Calculated properties

compound, symmetry, case, functional, result, measured
Ir₄CuB₃, No. 140, (101) face, GGA-PBEsol, surface energy per unit area 1.4 J m-2, -
AgI, No. 139, -, HSE06+D3, calculated E_g^dir 2.25 eV; calculated band gap with SOC 1.30 eV; theoretical density 6.57 g cm⁻³; formation energy ΔE_cp relative to the most competing phases 51 meV per atom, "AgI (P63mc): band gap 2.8 eV; AgI (phase not stated): band gap 2.8 eV (direct), density 5.68 g/cm³ (298 K)"